cubic cadmium(II) selenide in F-43m, cubic by DD-r2SCANH => computed energy band gap 1.53 eV [expt.: band gap = 1.7 eV (zincblende, 300 K)]
lithium sodium molybdenum sulfide LiNaMoS₄ in I-4, tetragonal by DFT (PBEsol) => volume per atom 28.1 A^3/atom
GaAl3As3Sb in Cm by DFT (r2SCAN) => cell length a 13.59 angstrom, b-axis length 4.098 angstrom, cell length c 7.100 angstrom, ρ 4.241 g/cm^3, average nearest-neighbor distance 2.478 angstrom, conventional unit cell angle β 100.1 degrees
Nb-Zn compound Nb₂Zn in I4/mmm, tetragonal by DFT (PBEsol) => mean density of states in a window of roughly ±0.2 eV centred on EF 0.849 states/eV per atom, mean carrier speed at the Fermi energy 2.903 10⁵ m/s, VRH shear modulus G 67.58 GPa, Young's modulus (Voigt–Reuss–Hill average) 178.6 GPa, elastic stiffness c11 228.2 GPa, elastic stiffness c12 158.6 GPa
Mg2Rh2P in P4/mbm by PBEsol+DMFT => maximum PM-phase persistent d-shell moment 0.045 μB, maximum equal-time d-shell moment 1.068 μB, quasiparticle mass renormalization 1.062
Nb-Ta-Mo compound Nb₄Ta₃Mo₂ in P-3m1, trigonal by HISS+SOC => computed energy band gap 0.00 eV
lithium aluminum diselenide in R-3m, rhombohedral by AM05 (remark: doubtful: it includes the strain energy of another functional's geometry) => ΔHf -1.01 eV atom⁻¹
manganese nickel palladium selenide MnNiPdSe₆ in P312, trigonal by rVV10 (remark: not the ground state) => net spin moment 0.31 μ_B/atom
full-Heusler MnCo₂Ge by rev-vdW-DF2+SOC => mean density of states in a window of roughly ±0.2 eV centred on EF 0.312 states/eV per atom, max. atomic spin moment ms 2.999 μB, maximum magnitude of the site-projected orbital moment 0.029 μB [expt.: ordered moment = 3.6 μB (L21, for Mn)]
Ga₂AlPAs₂ in P3m1, trigonal by PET-OMat-S (machine-learned potential) => ΔHf -0.42 eV atom⁻¹
Sr-Mg-In-Sn compound SrMg₂InSn in I4mm, tetragonal by DFT (PBEsol) => ΔHf -0.42 eV atom⁻¹
AgAu2In in P4/mmm by DFT (PBEsol) => mean density of states in a window of roughly ±0.2 eV centred on EF 0.258 states/eV per atom, mean carrier speed at the Fermi energy 12.08 10⁵ m/s, VRH shear modulus G 19.29 GPa, Young's modulus (Voigt–Reuss–Hill average) 55.07 GPa, elastic stiffness c11 162.2 GPa, elastic stiffness c12 86.69 GPa
Ti₄Ni₄In₂BiSb in I-4, tetragonal by DFT (LDA) (remark: doubtful: it includes the strain energy of another functional's geometry) => ΔHf -0.42 eV atom⁻¹
NaAlAsH in P6₃mc, hexagonal, at 12 GPa by PET-MAD-S 1.6 (machine-learned potential) => volume per atom 14.9 A^3/atom
Li₃AgBr₃I in Cm, monoclinic by DFT (PBEsol) => VRH shear modulus G 5.48 GPa, Young's modulus (Voigt–Reuss–Hill average) 15.16 GPa, VRH Poisson's ratio 0.383, polycrystalline P-wave velocity 2.755 km/s, polycrystalline transverse sound velocity 1.200 km/s
InGa5NP4As in R3 by DFT (r2SCAN) => computed energy band gap 0.58 eV
InAlSb2 in P-4m2, +0.8% biaxial strain in the (001) plane by DFT (r2SCAN) => lowest zone-center optical phonon frequency (negative if imaginary) 40.16 cm-1
Zr-Ir-Pd compound ZrIr₂Pd in P4/mmm, tetragonal by PBEsol+DMFT => maximum PM-phase persistent d-shell moment 0.028 μB, maximum equal-time d-shell moment 0.855 μB, quasiparticle mass renormalization 1.012
strontium manganese fluoride SrMnF₆ in R-3m, rhombohedral by QSGW => computed energy band gap 8.50 eV
Cd4SSeTe2 in R3m by hybrid DFT (HSE06) => computed energy band gap 0.91 eV
zinc lead phosphide ZnPbP₂ in I-42d, tetragonal by DFT (PBEsol) => VRH shear modulus G 33.93 GPa, Young's modulus (Voigt–Reuss–Hill average) 86.59 GPa, elastic stiffness c11 92.92 GPa, elastic stiffness c12 50.17 GPa, elastic stiffness c13 49.36 GPa, elastic stiffness c33 96.12 GPa
CsK2RbAu2P2 in Pm, -2% biaxial strain in the (001) plane by DFT (PBEsol) => lowest zone-center optical phonon frequency (negative if imaginary) 45.30 cm-1
4H-carborundum in P6₃mc, hexagonal by PBEsol on HSE06 bands+SOC => mean mobility of electrons over crystal directions at 300 K 1254 cm² V⁻¹ s⁻¹, mobility of electrons within the basal plane at T = 300 K 1181 cm² V⁻¹ s⁻¹, μn (∥ c, T = 300 K) 1402 cm² V⁻¹ s⁻¹, mean electron mobility in the plane of strain at 300 K 1291 cm² V⁻¹ s⁻¹, cross-plane electron mobility (normal to the strained plane, 300 K) 1181 cm² V⁻¹ s⁻¹, μh (300 K, directional average) 127.6 cm² V⁻¹ s⁻¹ [expt.: electron mobility = 900 cm²/(V s) (4-layer polytype, 300 K, handbook's upper value for pure samples), electron mobility = 1000 cm²/(V s) (4H, in the basal plane), electron mobility = 1000 cm²/(V s) (4H, along c), hole mobility = 120 cm²/(V s) (4-layer polytype, 300 K, handbook's upper value for pure samples)]
Al-Ni-Cu compound AlNiCu in Imma, orthorhombic by PET-OMat-S (machine-learned potential) => ΔHf -0.20 eV atom⁻¹